Sc$_{4}$RuZnGa$_{2}$ (space group R-3m), Ir substituting for Ru, 1/4 substitution / DFT (LDA) (remark: doubtful: it includes the strain energy of another functional's geometry) / substitution energy: -0.67 eV
Ga5AlAsSb5 (space group Pm), Ge substituting for Ga (site 5 of 5), 1 in 20 / DFT (LDA) (remark: doubtful: it includes the strain energy of another functional's geometry) / substitution energy: 0.87 eV
WTiSiGe3 (space group C2) / optB86b-vdW (remark: doubtful: it includes the strain energy of another functional's geometry) / heat of formation: -0.21 eV per atom
Ta6Mo5Co (space group Immm) / r2SCAN+rVV10 / mean density of states in a window of roughly ±0.4 eV centred on E$_{F}$: 0.573 states/eV per atom
(010) Y$_{6}$Au$_{5}$Sn surface (space group Cmmm), 15.2 Å thick film / DFT-HSE06 (remark: doubtful: it includes the strain energy of another functional's geometry) / surface formation energy: 1.00 J/m2
C14 TaCo$_{2}$, Ga substituting for Co (site 2 of 2), 12.5% Ga-doped / DFT-PBEsol / mean density of states in a window of roughly ±0.4 eV centred on E$_{F}$: 1.323 states/eV per atom / total magnetization of the cell: 0.001 μ_B / maximum spin magnetic moment on a single atom: 0.000 μ_B
TiGeSe6 (space group P-1) / M05-2X / calculated largest energy gap near the Fermi level: 2.980 eV / calculated energy gap between occupied and unoccupied states: 2.980 eV
D019 Fe$_{3}$Ga (space group P6$_{3}$/mmc) / DFT-PBEsol / lattice constant a: 5.094 Å / cell parameter along the c axis: 4.110 Å
ScRuNiSi$_{2}$ (space group I-4m2) / SevenNet-0 (machine-learned potential) / heat of formation: -0.85 eV per atom
NbMo$_{2}$Se$_{4}$Te$_{2}$ (space group Cm) / DFT-r2SCAN (remark: doubtful: it includes the strain energy of another functional's geometry) / heat of formation: -0.63 eV per atom
(100) LaRuGe surface (space group P4/nmm), 17.2 Å thick film / DFT-HSE06 / calculated bandgap energy: 0.00 eV
stannous sulfide (SnS) (space group P4/nmm), (100) face, 10.4 Å thick film / HISS / calculated bandgap energy: 0.87 eV; vs measured: bulk SnS (orthorhombic (GeS-type, Pnma)): band gap 1.16 eV (single crystal, 20 K, x-polarised optical absorption)